Within MS-PBEl, Si4H8N2S2 in C2/c is found to have a theoretical minimum direct band gap of 4.052 eV.

monoclinic Ru2SiGe in P2_1, no. 4 was studied in HSEsol, where its theoretical minimum direct band gap equals 0.784 eV. Experimentally, RuSi0.5Ge0.5 (alloy, P213) has a band gap of 0.2 eV (electrical transport).

Within GW (G0W0 from HSE06), tetragonal scandium orthoniobate (ScNbO4) in P-4m2, no. 115 (on the lattice of YNbO4) is found to have a theoretical minimum direct band gap of 3.522 eV. As measured, unstrained ScNbO4 (monoclinic wolframite-type, P2/c) has a band gap of 4.8 eV (powder, UV-vis diffuse reflectance).

wurtz-stannite Cu2CdSiSe4 was studied in DFT-HSE06, where its theoretical minimum direct band gap equals 1.599 eV and its median photon energy hν for optical transitions equals 5.850 eV.